Simulation summary

| formula | space group | system | theory | volume [Å³/atom] | observed |
|---|---|---|---|---|---|
| triclinic Si$_3$GeS$_4$Se$_4$ | P1, No. 1 | - | LDA | 23.9 | - |
| ZrTiO4 | C2 | - | MS-PBEl | 13.1 | - |
| rhombohedral CdCN$_2$ | R$\bar{3}$m, No. 166 | - | PBEsol | 13.0 | volume 13.10 Å³/atom (diffraction) |
| AlBNP | P3m1 | -1% uniaxial strain along [1-100] | PBEsol | 11.4 | - |
| tetragonal SrCaSi | P4$_2$/mmc, No. 131 | - | PBEsol | 32.9 | SrCaSi (Pnma): volume 30.63 Å³/atom (diffraction) |
| PbTiF6 | Fm-3m | +1.5% uniaxial strain along [001] | MACE-MPA-0+D3(BJ) (machine-learned potential) | 21.0 | - |
| Zr5Ir | Cmmm | - | PBEsol | 19.8 | - |
| hexagonal FrYO$_2$ | P6$_3$/mmc, No. 194 | - | HSE03+SOC | 19.1 | - |